First-principles data

According to GW (G0W0 from PBEsol), orthorhombic InGaSSe in #31 has a calculated minimum direct band gap of 2.312 eV.
According to r2SCAN, rhombohedral Li$_4$CuCl$_5$ in #160 has a calculated minimum direct band gap of 2.279 eV.
According to r2SCAN, trigonal Ga$_4$Al$_4$Se$_7$S in #156 (+4.5% (0001) biaxial strain) has a calculated minimum direct band gap of 0.541 eV.
According to DSH, monoclinic Ca$_5$P$_8$ in #12 (+2% (001) biaxial strain) has a calculated minimum direct band gap of 2.087 eV.
According to rev-vdW-DF2, SO2Cl2 in Fdd2 (remark: doubtful: it relaxed to a cell whose proportions differ from the given one's by over 8%) has a calculated minimum direct band gap of 3.570 eV.
At the PBEsol+D3(BJ) level, Ge2SiN4 in I-42d shows a calculated minimum direct band gap of 2.838 eV.
According to PBEsol, monoclinic SiGe$_5$O$_{12}$ in #8 (pressure: 6 GPa) has a calculated minimum direct band gap of 3.707 eV.
According to HSEsol+SOC, monoclinic HgN$_2$ in #12 has a calculated minimum direct band gap of 1.618 eV.
According to DD-RSH-CAM, triclinic C$_{16}$H$_{10}$ZnN$_4$O$_2$ in #2 (pressure: 2 GPa) has a calculated minimum direct band gap of 4.406 eV.
According to r2SCANh, orthorhombic SiSn in #58 has a calculated minimum direct band gap of 1.304 eV.
According to PBE0, CaAu2GeS2Se2 in C2 (+2.4% biaxial strain in the (100) plane, other dimensions held) has a calculated minimum direct band gap of 2.881 eV.
At the HSE06 level, SrIn2CdCl6 in R3 (on the lattice of CaIn2CdCl6) shows a calculated minimum direct band gap of 4.460 eV.
According to GLLB-SC, tetragonal SrCu$_2$SiS$_4$ in #112 (pressure: 6 GPa) has a calculated minimum direct band gap of 2.563 eV. In experiments on SrCu2SiS4 (P31) at ambient pressure, the smallest direct gap is 3.4 eV (powder, diffuse reflectance).
At the rev-vdW-DF2 level, rhombohedral COS (carbon oxysulfide) in #160 shows a calculated minimum direct band gap of 4.698 eV.
At the MS-B86bl level, C4H7BrINTe2 in Cc shows a calculated minimum direct band gap of 2.224 eV.
According to EV93, trigonal GeSb$_4$S$_7$ in #164 (+1.5% (0001) biaxial strain, out-of-plane dimension fixed) has a calculated minimum direct band gap of 0.715 eV.
According to mBJ, LaTaN2O in Fmmm (+3% uniaxial strain along [100]) has a calculated minimum direct band gap of 1.333 eV. Measurements on unstrained LaTaN2O (alloy, Imma) find a band gap of 2.0 eV (optical measurement).
According to r2SCAN, monoclinic Mg$_2$Hg$_5$STe$_6$ in #8 has a calculated minimum direct band gap of 0.265 eV.
At the HSE06 level, tetragonal Mg$_3$Cd$_2$ZnTe$_6$ in #115 (+1.5% strain along [001], no Poisson relaxation) shows a calculated minimum direct band gap of 2.266 eV, an elastic strain energy of 1.033 meV atom⁻¹ and an axial stress under uniaxial loading (tensile positive) of 0.774 GPa.
At the evGW0@PBEsol level, monoclinic Na$_3$TaF$_8$ (sodium octafluorotantalate) in #15 shows a calculated minimum direct band gap of 10.16 eV.
According to HSE06, monoclinic Ba$_4$Ca$_2$SnGeTe$_8$ in #12 (+1.5% shear, axes [001] and [010]) has a calculated minimum direct band gap of 2.176 eV.
According to HSE06, Cd3SeTe2 in I-4m2 (on the lattice of Hg3SeTe2) has a calculated minimum direct band gap of 1.399 eV.
At the HSE06 level, tetragonal Ba$_2$STe in #129 shows a calculated minimum direct band gap of 2.589 eV.
According to HSE06, tetragonal Pb$_4$ZnS$_4$Te in #87 has a calculated minimum direct band gap of 1.759 eV.
According to HSE06, cubic Mg$_2$SnSe$_4$ in #227 (-0.8% (001) biaxial strain) has a calculated minimum direct band gap of 0.512 eV, an elastic strain energy of 0.785 meV atom⁻¹ and a ⟨σ$_∥$⟩ (tension positive) of -0.597 GPa.
At the rVV10 level, cubic Xe (xenon) in #225 shows a calculated minimum direct band gap of 5.738 eV. When Xe (solid, Fm-3m) is measured, the band gap is 9.28 eV (exciton absorption spectrum).
At the PBEsol level, orthorhombic NaAlZr$_2$O$_6$ in #25 shows a calculated minimum direct band gap of 2.489 eV.
At the DSH level, hexagonal GaBN$_2$ in #187 (pressure: 1 GPa) shows a calculated minimum direct band gap of 3.877 eV.
According to HISS, indium(II) telluride-I (+1.6% uniaxial deformation along [001]) has a calculated minimum direct band gap of 0.530 eV and a median optical excitation energy of 3.504 eV. Measurements on unstrained InTe (tetragonal TlSe-type, I4/mcm) find a band gap of 0.4 eV (77 K, scanning tunnelling spectroscopy).
At the vdW-DF-cx level, rhombohedral AgLuTe$_2$ in #166 shows a calculated minimum direct band gap of 1.663 eV.
At the HSE06 level, monoclinic Rb$_4$Te$_3$Se in #6 (+3% (001) biaxial strain) shows a calculated minimum direct band gap of 1.905 eV, a harmonic average of the effective mass of holes over crystal directions of 0.733 m0, an elastic strain energy of 3.628 meV atom⁻¹ and a ⟨σ$_∥$⟩ (tension positive) of 0.472 GPa.
According to GW (G0W0 from PBEsol), monoclinic Sr$_2$Sn$_3$O$_8$ in #12 has a calculated minimum direct band gap of 4.551 eV.